Formula	Symmetry	Case	Theory	Result	measured
Zr4NiGe	I422	-	DFT-r2SCAN	bulk modulus 122 GPa	-
double perovskite La2FeCrO6	P21/c, No. 14	-	r2SCAN+U	lead of the lowest order, collinear or not, over parallel spins 24 meV per magnetic atom	-
Fe7Ni5	P4/mmm, No. 123	-	r2SCAN, with independent particles	film's extinction coefficient k at 193 nm 1.63; film's refractive index n at 193 nm 1.06	-
CsNO2	P3121, No. 152	-	rev-vdW-DF2	formation energy -1.05 eV per atom	CsNO2 (Pm-3m): formation enthalpy -369.45 kJ/mol (298.15 K)
Cr2F5	C2/c, No. 15	-	Boltzmann equation in r2SCAN+U	share of the lattice thermal conductivity that is tunnelling between modes in r2SCAN+U at 300 K 15.31 %; mean width of the phonons, as a share of their frequency, in r2SCAN+U at 300 K 3.4 %	-
orthorhombic HgO	-	-	HSE06, on the structure from r2SCANh, of the electrons alone, at long wavelengths	refractive index in HSE06 2.199; birefringence in HSE06 0.429	refractive index 2.5 (293 K), size of the birefringence 0.28 (montroydite, at 671 nm, greatest minus least index, Li light)
α-PbO2-type GeO2	Pbcn, No. 60	(021) facet	DFT-r2SCAN	ionization potential 8.43 eV	-
HfGe2O6	C2/c, No. 15	-	the Bethe-Salpeter equation (on r2SCAN's bands, from G0W0's gap)	calculated photon energy of the first bright exciton (counted from G0W0's gap) 6.53 eV	-
stannite CuZn2GaSe4	I-42m, No. 121	-	strained cells' stresses (r2SCAN)	longitudinal modulus, as AMSET was given it 109 GPa	-
GeSe2	Fdd2, No. 43	(111) facet	DFT-r2SCAN	surface energy 0.15 J/m²	-
InGa2AlO6	C2/c, No. 15	-	DFT-HSE06	calculated least direct gap 3.92 eV; density 5.69 g/cm³; energy above competing phases 39 meV/atom	-
schiavinatoite (NbBO4)	-	-	DFT-r2SCAN	lattice thermal conductivity along a at 300 K by the Boltzmann equation in r2SCAN 34.50 W/(m K); lattice thermal conductivity along b at 300 K by the Boltzmann equation in r2SCAN 34.50 W/(m K); lattice thermal conductivity along c at 300 K by the Boltzmann equation in r2SCAN 46.20 W/(m K); free path beyond which half of the heat is carried at 300 K by the Boltzmann equation in r2SCAN 108.8 nm; mean lattice thermal conductivity with one isotope of each element at 300 K by the Boltzmann equation in r2SCAN 38.57 W/(m K); share of the heat-carrying phonons' scattering that is by four-phonon collisions at 300 K by the Boltzmann equation in r2SCAN 2.4 %	-
TlNbO4	P2/c, No. 13	-	DFT-r2SCAN	net magnetic moment 0.00 μB per atom	-
SbSiTe3	R-3	-	DFT-HSE06	calculated least direct gap 0.76 eV	band gap 0.6 eV (powder, optical absorption edge)
scheelite-type SrMoO4	I41/a	-	r2SCANh	electronic permittivity 3.34; lowest optical vibration at Γ 98 cm⁻¹; highest vibration at Γ, with the longitudinal shift 936 cm⁻¹	-
double perovskite Ba2NiMoO6	Fm-3m, No. 225	-	r2SCAN+U	bulk modulus 144 GPa	-
AgPtO2	P2/m, No. 10	-	HSE06 with spin-orbit coupling	band gap by HSE06 with spin-orbit coupling 1.74 eV; inversion energy by HSE06 (negative if inverted) 2.07 eV	-
CsCl-type CaPd	Pm-3m, No. 221	-	DFT-r2SCAN	calculated band gap 0.00 eV	-
β-Ba(OH)2	-	-	r2SCAN+rVV10	net magnetic moment 0.00 μB per atom	-
Ti2AlSi3	Amm2	-	r2SCAN+rVV10	density 3.96 g/cm³; energy above competing phases 7 meV/atom; cohesive energy 5.24 eV/atom; states at Fermi level 0.33 per eV per atom	-
K4MnBr6	R-3c, No. 167	(02-21) facet	DFT-r2SCAN	surface energy 0.20 J/m²	-
Bi2PdO4	P4/ncc, No. 130	-	r2SCAN's bands fitted to HSE06's (with spin-orbit coupling)	band gap of the bands used, in HSE06 with spin-orbit coupling 1.44 eV	-
Zr3FeCo8	R3m	-	DFT-r2SCAN	shear modulus 69 GPa; Young's modulus 182 GPa	-
Tl2MgF4	I4/mmm, No. 139	-	DFT-r2SCAN	formation energy -2.74 eV per atom	-